Computed values

## trigonal Hf2ZrCN2 [P3m1, No. 156]
r2SCAN results
N(E) within ~0.2 eV of EF: 0.259 states/eV per atom
Voigt–Reuss–Hill shear modulus: 180.1 GPa
aggregate Young's modulus Y (VRH): 437.5 GPa
elastic stiffness constant C11: 493.1 GPa
elastic stiffness constant C12: 130.7 GPa
elastic stiffness constant C13: 148.6 GPa

## cubic Ti4C3N [Pm-3m, No. 221]
PBEsol results
N(E) within ~0.4 eV of EF: 0.228 states/eV per atom
Voigt–Reuss–Hill shear modulus: 207.1 GPa
aggregate Young's modulus Y (VRH): 496.9 GPa
maximum phonon frequency at Γ (simulation cell): 604.9 1/cm
mixing enthalpy with respect to Fm-3m TiC and Fm-3m TiN: -33.53 meV/atom
VRH Poisson's ratio: 0.200

## rock-salt NaCl [Fm-3m], +1.5% biaxial strain in the (001) plane
GW (G0W0@PBE) results
calculated smallest valence-to-conduction band gap at the same k-point: 7.985 eV
experimental value: unstrained NaCl (Fm-3m): optical gap = 7.9 eV (lowest absorption peak)

## cubic CdTe, -1.5% equibiaxial strain in (110), other strain components zero
HSE06 results
calculated smallest valence-to-conduction band gap at the same k-point: 1.395 eV
experimental value: unstrained CdTe (sphalerite, F-43m): band gap = 1.5 eV (at Γ)

## tetragonal In2AlAs3 [I-4m2, No. 119]
rSCAN results
cell volume per atom: 26.4 Å3/atom

## cubic LiI
GW (G0W0@PBEsol) results
calculated bandgap: 5.99 eV
experimental value: band gap = 6.1 eV (rock salt, mostly low-temperature values)

## trigonal Y3Tl2Zn [P-3m1, No. 164]
PET-OMAD-S (machine-learned potential) results
bulk modulus B: 61 GPa

## MgGeS3 [R-3]
LDA results
E_f: -0.80 eV/atom

## tetragonal Mg2SeS [P4/mmm, No. 123]
r2SCAN results
mixing enthalpy with respect to Fm-3m MgS and Fm-3m MgSe: 22.15 meV/atom

## rock-salt BaSe [Fm-3m]
B3PW91 results
calculated bandgap: 3.23 eV
experimental value: band gap = 3.6 eV

## rhombohedral Au5Ag [R32, No. 155]
optB86b-vdW results
cell volume per atom: 17.5 Å3/atom

## CaCl2 [Fm-3m]
LDA results
Voigt–Reuss–Hill shear modulus: 17.24 GPa
aggregate Young's modulus Y (VRH): 46.40 GPa
elastic stiffness constant C11: 106.3 GPa
elastic stiffness constant C12: 22.08 GPa
elastic stiffness constant C44: 8.53 GPa